| compound | space group | case | theory | result | experimental value |
|---|---|---|---|---|---|
| Al6C3N2 | R-3m | - | DFT (PBE) | mean atomic volume 11.4 Å³ per atom | volume 11.08 Å³/atom (diffraction) |
| Sn2CO2 | I-4m2, tetragonal | at 3 gigapascals | DFT (PBEsol) | ΔV/V -3.008 % | - |